DFT-PBE gives MgZn4O5 (No. 166) (applied [0001]–[11-20] shear of +2.25%) a mean nearest-neighbour distance of 2.137 Å, a shortest center-to-vertex distance in the Zn coordination polyhedron of 2.144 Å and a maximum first-shell bond length around zinc of 2.206 Å.

DFT-PBE gives a sheet of PbBr2 an average in-plane Young's modulus of the sheet of 14.33 N/m.

PET-OMAD-S (machine-learned potential) gives Bi3Sb2Te5 (R-3m) (+1% uniaxial strain along [0001]) a V/N of 31 Å³ per atom.

PBE+D3(BJ) gives CdSn2ZnO4 (No. 99) a V/N of 16 Å³ per atom.

DFT-PBE predicts that PbSi2Ge3 (No. 21) ((010)-plane biaxial strain: +1.5%) has a maximum first-shell bond length around lead of 2.712 Å and an out-of-plane strain ε_⊥ for the (010) orientation of -1.194 %.

rev-vdW-DF2 gives InBNAs (No. 8) a N(E) within ~0.2 eV of E_F of 0.391 states/eV per atom and an average electron speed at the Fermi level of 4.870 10⁵ m/s.

PET-OMat-S (machine-learned potential) gives Cu5FBr4 (No. 139) (under 9 GPa pressure) a V/N of 17 Å³ per atom.

As measured, MoSi2 (I4/mmm) has a volume of 13.42 Å³/atom (diffraction). DFT-PBE gives C40 molybdenum disilicide a V/N of 14 Å³ per atom.

DFT-PBEsol gives Ni5Ge3 (No. 15) a unit-cell parameter a of 10.69 Å, a cell length b of 6.655 Å, a cell parameter along the c axis of 6.286 Å, a crystallographic density D_x of 8.850 g/cm³, a mean nearest-neighbour distance of 2.359 Å and an angle between the a and c axes of the conventional cell of 120.9 degrees.

DFT (LDA) gives CaCu5-type YCu5 (remark: doubtful: the average over energy may be far from the value at the Fermi level itself, and can even change the other way) a N(E) within ~0.2 eV of E_F of 0.551 states/eV per atom.

PET-OMat-S (machine-learned potential) predicts that Al7PAs6 (No. 44) ((001)-plane biaxial strain: +1%) has a V/N of 23 Å³ per atom.

DFT-PBEsol predicts that K2Hg2BiSb (No. 187) (under 2 GPa pressure) has a V/N of 32 Å³ per atom.

LDA (VWN) predicts that TaNb3N4 (No. 5) (ordered, space group C2, 50% unlike pairs) has a N(E) within ~0.4 eV of E_F of 0.117 states/eV per atom.

MACE-MPA-0 (machine-learned potential) gives MnFeCoNi (P2/m) (remark: without LO-TO splitting) a highest-frequency Γ mode without LO–TO splitting of 261 1/cm.

GFN1-xTB (tight binding) gives gallium nitride ((0001)-plane biaxial strain: +1.5%) a total energy per atom referenced to zero strain of 3.798 meV/atom and a mean in-plane normal stress in the tension-positive convention of 3.058 GPa.

MACE-MPA-0 (machine-learned potential) gives ScIn2P2Bi (P-6m2) (remark: doubtful: it includes the strain energy of another functional's geometry) an enthalpy of formation of 0.0 eV/atom.